Simulation summary

GGA-PBEsol predicts that Sc3CdC (Pm-3m, cubic) has a shear modulus (Hill average) of 49.99 GPa, a Young's modulus (Hill average) of 128.4 GPa, an elastic constant C11 of 142.9 GPa, an elastic constant C12 of 77.72 GPa and an elastic constant C44 of 66.56 GPa.
HSE06 hybrid DFT gives a two-dimensional structure of SnSSe (P3m1, trigonal) (1 layer) a calculated band gap of 1.67 eV. In experiments on SnSSe (alloy, P-3m1), the band gap is 1.59 eV (nanostructure, diffuse reflectance).
Buckingham (force field) predicts that the (1 0 0) surface of TiO2-II (Pbcn, orthorhombic) (6.9 Å film) has a surface energy of 2.42 J/m2. In the lab, TiO2 (rutile, P42/mnm) shows a mean surface energy of 2.2 J/m² (anhydrous surface).
PET-MAD-S 1.6 (machine-learned potential) predicts that TaNbN (P4/nmm, tetragonal) (remark: without LO-TO splitting) has a highest zone-center phonon of 609 cm-1.
HSE06 hybrid DFT predicts that LiCaP (P31m) has a calculated widest gap near the Fermi level of 2.180 eV and a calculated gap between filled and empty levels of 2.180 eV.
PET-OMat-S (machine-learned potential) predicts that the (1 0 0) surface of TiCoNiSi6 (I4mm, tetragonal) (7.3 Å film) has a surface energy of 1.41 J/m2.
GGA-PBE gives ilmenite NaBiO3 (R-3) a lattice constant a of 5.673 Å and a lattice constant c of 16.28 Å. In experiments on NaBiO3 (R-3), a = 5.56, c = 16.02 Å (diffraction).
GGA-PBE gives ordered Ga1.5Al0.5S3 (Cm, monoclinic) a calculated smallest direct gap of 1.208 eV.
GGA-PBE predicts that ordered Sc0.5In0.5N (C2/m, monoclinic) has a volume of 12.2 Å³/atom.
PBE+D3(BJ) predicts that V substituting for Sn in TiSnS4 (P3m1) (1 in 4) has a largest spin moment on one atom of 0.861 μB.
PET-MAD-S 1.6 (machine-learned potential) predicts that Ca on the La site in LaIn3 (Pm-3m, cubic) (1 in 8) has a substitution energy of 0.88 eV.
HSE06@PBE predicts that Al substituting for Ga (site 3 of 5) in InGa5P6 (P3m1) (1 in 15) has a calculated widest gap near the Fermi level of 1.729 eV and a calculated gap between filled and empty levels of 1.729 eV.
PW91 predicts that Si-I has a volume of 20.4 Å³/atom. As measured, it has a volume of 20.02 Å³/atom (300 K, diffraction).
HSE03 gives the (0 1 0) surface of TiTa2NbO8 (Imm2, orthorhombic) (10.3 Å film) (remark: doubtful) a magnetic moment of 0.15 μB/atom.
PET-OMat-S (machine-learned potential) gives ordered GeS0.25Se0.25Te0.5 (Pm, monoclinic) (remark: doubtful: it includes the strain energy of another functional's geometry) a formation energy of -0.13 eV/atom.
r²SCAN+D3(BJ)-ATM gives the neutral Cu interstitial in InGaAlSb3 (Cm, monoclinic) (36-atom cell, from the pure elements) (remark: doubtful: it includes the strain energy of another functional's geometry) a formation energy of 1.85 eV.